First-principles data

Crystal; Symmetry; System; Method; Remark; Result; measured
AlBiInP; #6; -; DFT (LDA); -; heat of formation -0.07 eV per atom; -
lead monoxide; #194; -; DFT (PBEsol); doubtful; cell volume per atom 17.1 Å^3/atom; PbO (P4/nmm): volume = 19.64 Å³/atom (diffraction)
C2SbV; -; ultrathin sheet, ε_biax = -1.2% in plane; DFT (PBEsol); doubtful; valence band maximum below the vacuum level 6.04 eV; -
PbSnO3; P4mm; -; PBEsol0; -; calculated band gap 3.42 eV; PbSnO3 (Fd-3m): band gap = 2.8 eV (powder, UV-vis diffuse reflectance)